Simulation summary

Calculations on Cd2AlPN4 in Pmn21 with GGA-PBEsol (remark: doubtful) yield a static dielectric constant of 11.

With AM05, we obtain for AgZn2InSe4 in I-42m a calculated smallest direct gap of 0.529 eV.

As measured, unstrained YNbO4 (monoclinic fergusonite, C2/c) has a band gap of 4.55 eV (powder, UV-vis diffuse reflectance). Calculations on tetragonal yttrium orthoniobate in I41/a (uniaxial [001] strain of -0.75%) with HSE yield a calculated band gap of 5.4 eV.

Experimentally, Cu2TiTe3 (C2/m) has a volume of 23.34 Å³/atom (diffraction). With GGA-PBEsol, we obtain for Cu2TiTe3 in Imm2 a volume of 26 Å³/atom.

Calculations on Mg2ScNbO6 in R3 with SevenNet-0 (machine-learned potential) (remark: without LO-TO splitting) yield a highest zone-center phonon frequency of 737 cm-1.

With r²SCAN, we obtain for rhombohedral B7NSb6 in R3 a static dielectric constant of 13.

Calculations on tetragonal ordered Sn0.5Ge0.5S2 in P-42c with GGA-PBEsol yield a mean electron effective mass of 0.23 m_e.

With PET-OMAD-S (machine-learned potential), we obtain for YSbS3 in P21/m a bulk modulus of 62 GPa.

With r²SCAN, we obtain for triclinic AlGa3In2P6 in P1 a formation energy of -0.5 eV/atom.

With GGA-PBEsol, we obtain for orthorhombic CuIrTa in Cmcm a density of states within about 0.2 eV of the Fermi level of 0.388 states/eV per atom, a shear modulus (Hill average) of 95.75 GPa, a Young's modulus (Hill average) of 254.6 GPa, a Poisson's ratio (Hill average) of 0.329, a longitudinal speed of sound in a polycrystal of 4.820 km/s and a transverse speed of sound in a polycrystal of 2.432 km/s.

With r²SCAN, we obtain for SrPtSeO6 in P312 a lowest optical phonon at the zone centre (negative if imaginary) of 125.0 cm⁻¹, a mean electronic relative permittivity of 4.303, a long-wavelength refractive index (mean over directions) of 2.074 and a birefringence (extraordinary less ordinary index) of -0.455.

Calculations on orthorhombic B4Nb3 in Immm (under biaxial strain of -0.8% in the (100) plane) with r2SCAN+SOC yield a density of states within about 0.2 eV of the Fermi level of 0.275 states/eV per atom, an energy relative to the unstrained cell of 2.647 meV/atom and a mean in-plane stress, positive in tension of -5.168 GPa.

In experiments on BaO2 (I4/mmm), the volume is 16.52 Å³/atom (diffraction). With HSE, we obtain for CaC2-type barium dioxide a volume of 17 Å³/atom.

With LDA, we obtain for Au2In in I4/mmm a density of states within about 0.2 eV of the Fermi level of 0.314 states/eV per atom and a mean Fermi velocity of 11.11 10⁵ m/s.

Calculations on cubic AgCuInSc in F-43m (+2% (001) biaxial strain, out-of-plane dimension fixed) with PET-OMat-S (machine-learned potential) yield an energy relative to the unstrained cell of 7.997 meV/atom and a mean in-plane stress, positive in tension of 3.374 GPa.

With r²SCAN, we obtain for monoclinic Ba6S2Se3Te in C2/m (under biaxial strain of -3% in the (001) plane) a volume of 35 Å³/atom.

Calculations on CoPtAl2 in Pmc21 with optB88-vdW yield a formation energy of -0.6 eV/atom.

With r²SCAN, we obtain for Ruddlesden-Popper Ba2ZrO4 in I4/mmm (-4.5% biaxial strain in the (001) plane, other dimensions held) (remark: without LO-TO splitting) a highest zone-center phonon frequency of 679 cm-1.

Calculations on D022 vanadium trialuminide (uniaxial [100] strain of -1.6%) with HSE yield a volume of 14 Å³/atom.

Calculations on trigonal AlB2P3 in P3m1 (uniaxial [0001] strain of -1.5%) with r²SCAN yield an energy relative to the unstrained cell of 3.424 meV/atom and a uniaxial stress, positive in tension of -4.969 GPa.

With GGA-PBEsol, we obtain for monoclinic Cd2MgO3SZn in Pm a volume of 16 Å³/atom.

Experiment gives unstrained ZnO (P63mc) a volume of 11.90 Å³/atom (293 K, diffraction). With r2SCAN+D4, we obtain for B4 zinc(II) oxide (under biaxial strain of -1.2% in the (10-10) plane) a volume of 12 Å³/atom.

Calculations on tetragonal CaSc2Se4 in I422 with LDA yield a calculated band gap of 0.9 eV.

With rSCAN, we obtain for monoclinic HKSn in P21/m a calculated band gap of 0.6 eV.